DFT results

Crystal  Space group  Case  Theory  Result  experiment
indium gallium aluminum arsenide (InGaAlAs3)  P3m1  -  PBE  softest optical mode frequency at q = 0 (negative if unstable) 50.24 cm⁻¹  -
GeSi3  P-6m2  -0.75% biaxial strain in the (11-20) plane  GFN1-xTB (tight binding)  softest optical mode frequency at q = 0 (negative if unstable) 60.69 cm⁻¹  -
In2PAs  P3m1  -  GFN1-xTB (tight binding)  softest optical mode frequency at q = 0 (negative if unstable) 31.02 cm⁻¹  -
Zn5HgS3Te3  P3m1  -  PET-MAD-S 1.6 (machine-learned potential)  softest optical mode frequency at q = 0 (negative if unstable) 23.82 cm⁻¹  -
InBN2  R3m  at 4 GPa  PET-OMat-S (machine-learned potential)  softest optical mode frequency at q = 0 (negative if unstable) 178.8 cm⁻¹  -
Bi  P4/nmm  at 4.5 GPa  PET-OMat-S (machine-learned potential)  softest optical mode frequency at q = 0 (negative if unstable) 56.48 cm⁻¹  -
GaAlN2  R-3m  at 6 GPa  PBEsol  softest optical mode frequency at q = 0 (negative if unstable) 208.1 cm⁻¹; mean electronic dielectric constant ε_∞ 6.176; direction-averaged n(0) 2.485; birefringence (n_e − n_o) 0.012  Al0.5Ga0.5N (alloy, P63mc): electronic permittivity = 4.4 (film, in the basal plane, infrared ellipsometry)
Hg4SSe3  Pm  -  Stillinger-Weber (force field)  softest optical mode frequency at q = 0 (negative if unstable) 46.55 cm⁻¹  -
Al2AsSb  P-4m2  +2% uniaxial strain along [110]  PET-MAD-S 1.6 (machine-learned potential)  softest optical mode frequency at q = 0 (negative if unstable) 82.62 cm⁻¹  -
Bi2Pd  I4/mmm  +2.4% biaxial strain in the (001) plane, other dimensions held  LDA  softest optical mode frequency at q = 0 (negative if unstable) 42.63 cm⁻¹  -
Cs3Sr intermetallic  Pm-3m  -  optB88-vdW  softest optical mode frequency at q = 0 (negative if unstable) 30.48 cm⁻¹  -
chromium gallium oxide (Cr3GaO)  Pm-3m  at 10 GPa  PBEsol  softest optical mode frequency at q = 0 (negative if unstable) 68.69 cm⁻¹  -
BTaC2  P63mc  -  PBEsol  softest optical mode frequency at q = 0 (negative if unstable) -85.18 cm⁻¹  -
TaAsO  P21/c  -  MACE-MPA-0 (machine-learned potential)  softest optical mode frequency at q = 0 (negative if unstable) 18.11 cm⁻¹  -
zinc copper manganese oxide (ZnCuMn4O8)  F-43m  -  MACE-MPA-0 (machine-learned potential)  softest optical mode frequency at q = 0 (negative if unstable) -283.6 cm⁻¹  -
SiAl7  P4/mmm  -  BLYP  softest optical mode frequency at q = 0 (negative if unstable) -64.89 cm⁻¹  -